Experiment gives unstrained CeCuGe (P63/mmc) an ordered moment of 1.11 μB (for Ce, 1.5 K, neutron powder diffraction). We ran DFT (PBEsol) on CeCuGe (cerium copper germanide) [P6₃/mmc] ((0001) in-plane biaxial strain of -1.6%) and found that its density of states within about 0.2 eV of the Fermi level is 2.346 states/eV per atom, its spin polarisation near the Fermi level is 71.46 %, its largest spin moment on one atom is 0.666 μB, its energy relative to the unstrained cell is 3.371 meV/atom and its mean in-plane stress, positive in tension is -1.973 GPa.
When intermetallic CaPd₂Sn [R3̄m] (+1.5% uniaxial strain parallel to [11̄00]) is calculated with LDA (VWN), the density of states within about 0.2 eV of the Fermi level is 0.504 states/eV per atom and the mean Fermi velocity is 7.065 10⁵ m/s.
When Ca2Pd2Cd [Immm] is calculated with r²SCAN-L, the density of states within about 0.2 eV of the Fermi level is 0.413 states/eV per atom.
We ran DFT (PBEsol) on full-Heusler FeCo₂Ga ((001) in-plane biaxial strain of +2.4%) and found that its density of states within about 0.2 eV of the Fermi level is 0.306 states/eV per atom, its mean Fermi velocity is 5.514 10⁵ m/s, its spin polarisation near the Fermi level is 44.77 %, its largest spin moment on one atom is 2.779 μB, its energy relative to the unstrained cell is 9.523 meV/atom and its mean in-plane stress, positive in tension is 5.578 GPa.
When vanadium disulfide [R3m] is calculated with SCAN+rVV10, the density of states within about 0.2 eV of the Fermi level is 0.228 states/eV per atom, the mean Fermi velocity is 1.411 10⁵ m/s, the spin polarisation near the Fermi level is -73.79 % and the largest spin moment on one atom is 0.998 μB.
We ran vdW-DF3-opt2 on YIrGa5 [P4/mmm] and found that its density of states within about 0.2 eV of the Fermi level is 0.282 states/eV per atom.
When ZrMoGe₄ (zirconium molybdenum germanide) [Cmmm] is calculated with r2SCAN meta-GGA, the density of states within about 0.2 eV of the Fermi level is 0.364 states/eV per atom, the Drude plasma energy (mean over directions) is 4.883 eV and the resistivity times mean free path, ρλ (mean over directions) is 14.56 10⁻¹⁶ Ω m².
When Ca₂IrSi (calcium iridium silicide) [Amm2] is calculated with DFT (PBEsol), the density of states within about 0.2 eV of the Fermi level is 0.537 states/eV per atom, the mean Fermi velocity is 3.790 10⁵ m/s, the shear modulus (Hill average) is 24.17 GPa, the Young's modulus (Hill average) is 63.35 GPa, the Drude plasma energy (mean over directions) is 3.451 eV and the resistivity times mean free path, ρλ (mean over directions) is 19.60 10⁻¹⁶ Ω m².
When VMo₂S₅Se [P3m1] (lattice fixed to that of WMo₂S₅Se) is calculated with r2SCAN meta-GGA, the density of states within about 0.2 eV of the Fermi level is 0.123 states/eV per atom, the spin polarisation near the Fermi level is -62.72 % and the largest spin moment on one atom is 0.956 μB.
When B2 RhAl [Pm-3m] is calculated with v2-sregTM, the density of states within about 0.2 eV of the Fermi level is 0.274 states/eV per atom and the mean Fermi velocity is 5.593 10⁵ m/s.
We ran DFT (PBEsol) on intermetallic NbCoGa₂ [P4/mmm] and found that its density of states within about 0.2 eV of the Fermi level is 0.489 states/eV per atom, its mean Fermi velocity is 4.489 10⁵ m/s, its spin polarisation near the Fermi level is 17.87 %, its shear modulus (Hill average) is 76.55 GPa, its Young's modulus (Hill average) is 200.8 GPa and its elastic constant C11 is 263.1 GPa.
When intermetallic Nb₃Co [Pm3̄n] is calculated with HSE06 hybrid DFT, the density of states within about 0.2 eV of the Fermi level is 0.458 states/eV per atom.
When Zr₃C₂N [I4/mmm] is calculated with WC, the density of states within about 0.2 eV of the Fermi level is 0.231 states/eV per atom.
When intermetallic Ti₃Rh₅ [P4/mmm] is calculated with DFT-LDA, the density of states within about 0.2 eV of the Fermi level is 0.864 states/eV per atom.
When ZrTiSi (zirconium titanium silicide) [I4/mmm] ((001) in-plane biaxial strain of +2.4%) is calculated with v2-sregTM, the density of states within about 0.2 eV of the Fermi level is 1.090 states/eV per atom.
We ran TM on TiCu2Ag [P4mm] and found that its density of states within about 0.2 eV of the Fermi level is 0.812 states/eV per atom and its mean Fermi velocity is 3.610 10⁵ m/s.